DFT results

K3ScSi2O7 (P63/mmc); PBE0; V/N: 14.4 A^3/atom; vs observed: volume 14.28 Å³/atom (diffraction)